Cr9FeSi6 in I4/m, tetragonal by DFT-PBE -> largest atomic spin magnetic moment 1.260 μ_B
NaH2AlCO5 in Imma, orthorhombic, [001] axis strained uniaxially by -2% by DFT-PBEsol -> lattice constant a 5.600 Å, cell parameter along the b axis 6.836 Å, unit-cell parameter c 10.06 Å, ρ 2.482 g/cm^3, mean NN distance 1.337 Å, shortest bond length from Na to its first coordination sphere 2.316 Å [measured: NaH2AlCO5 (Imma): a = 5.585, b = 6.759, c = 10.425 Å (diffraction, on the paper's own axes); unstrained NaH2AlCO5 (dawsonite, Imma): density = 2.436 g/cm³ (single crystal, measured density)]
GdGa3O6 in Cm by DFT-PBEsol -> effective mass of electrons 0.27 m_e
HfTaSiGe in Pmn2_1, orthorhombic by DFT-PBE -> volume per atom 17.4 Å³ per atom
SnO2 in P3_221, trigonal by GW (G₀W₀@PBE) -> theoretical minimum direct band gap 3.417 eV [measured: SnO2 (rutile, P42/mnm): band gap = 3.6 eV (direct, low temperature)]
hcp Co by WC -> D(E) averaged from about 0.2 eV below to about 0.2 eV above E_F 0.852 states/eV per atom, spin polarisation near the Fermi level -60.66 %, largest atomic spin magnetic moment 1.628 μ_B [measured: ordered moment = 1.72 μB (for Co, 0 K, neutron diffraction)]
ordered Ta0.5Nb0.5Co3 in P-6m2, hexagonal, [11-20] axis strained uniaxially by +0.75% by DFT-PBE -> volume per atom 12.0 Å³ per atom
MnP-type PdGe, [100] axis strained uniaxially by +1% by DFT-PBE -> longest Ge–neighbour distance in the first coordination sphere 2.990 Å, average transverse strain -0.434 %
Ta3MoTe8 in P-6m2 by optB88-vdW -> formation energy per atom -0.32 eV per atom
In2AlN3 in P3m1, trigonal by PET-OMat-S (machine-learned potential) -> Voigt–Reuss–Hill shear modulus 65.67 GPa, VRH Young's modulus 169.8 GPa, c11 233.8 GPa, c12 86.53 GPa, c13 74.55 GPa, c33 291.0 GPa
Ge3SSeTe in P3m1, -2.25% biaxial strain in the (11-20) plane by DFT (LDA) -> volume per atom 21.3 Å³ per atom
ordered Na0.5Li0.5NbO3 in R3, rhombohedral by DFT-PBE -> volume per atom 12.4 Å³ per atom
MoTe2, sheet, +6% in-plane biaxial strain by DFT (r2SCAN) -> workfunction 4.93 eV
Sc3C2I in P-3m1 by PET-OMAD-S (machine-learned potential) -> Voigt–Reuss–Hill shear modulus 73.51 GPa, VRH Young's modulus 175.9 GPa, c11 219.6 GPa, c12 45.33 GPa, c13 43.17 GPa, c33 173.2 GPa
MgH2 in Pnma by DFT-PBEsol -> formation energy per atom -0.16 eV per atom [measured: MgH2 (P42/mnm): formation enthalpy = -75 kJ/mol (298 K)]
MgCd4S5 in I-4 by PET-MAD-S 1.6 (machine-learned potential) -> volume per atom 24.8 Å³ per atom
PbTi2SnO6 in Fm-3m, cubic by DFT-PBE -> theoretical minimum direct band gap 1.242 eV
Li4Cd2CS2 in P4/mmm by PET-MAD-S 1.6 (machine-learned potential) -> volume per atom 15.6 Å³ per atom
Fe3Co2Pt in P4/mmm, tetragonal by MACE-MPA-0 (machine-learned potential) -> formation energy per atom -0.06 eV per atom
Sr2TiNbO6 in I4/m, tetragonal, [100] axis strained uniaxially by +2% by DFT-PBEsol -> D(E) averaged from about 0.2 eV below to about 0.2 eV above E_F 0.212 states/eV per atom, elastic strain energy 3.210 meV per atom, stress along the uniaxial loading direction (positive for tension) 4.458 GPa
Mg6SSe4Te in P3m1, trigonal by hybrid DFT (HSE06) -> theoretical minimum direct band gap 2.289 eV
ordered Hf0.5Zr0.5O2 in Pc, monoclinic, in the HfTiO4 lattice by DFT-PBEsol -> effective mass of electrons 0.78 m_e
VSe in Fm-3m, cubic, initial space group R-3m by PET-OMat-S (machine-learned potential) (remark: not the ground state) -> energy difference ΔE vs. the rock salt (B1) structure 0.15 meV per atom
Rb2InCuCl6 in Fm-3m, +1.2% biaxial strain in the (001) plane by vdW-DF-C09 -> theoretical minimum direct band gap 0.280 eV